crystal & symmetry & case & theory & result & measured \\
\hline
Heusler Co$_2$FeGa & - & - & PBE & magnetic moment 1.3 μB per atom & net moment = 1.26 μB/atom \\
rhombohedral ZnMn$_3$O$_6$ & #146 & - & r²SCAN & theoretical E$_g$ (direct) 1.07 eV & - \\
orthorhombic Sc$_3$SiC$_4$ & #71 & nonmagnetic calculation & r²SCAN & shear modulus G 145 GPa; elastic modulus 346 GPa & - \\
trigonal NaRh$_2$O$_4$H & #164 & - & PBEsol & mean atomic volume 10 A^3/atom & - \\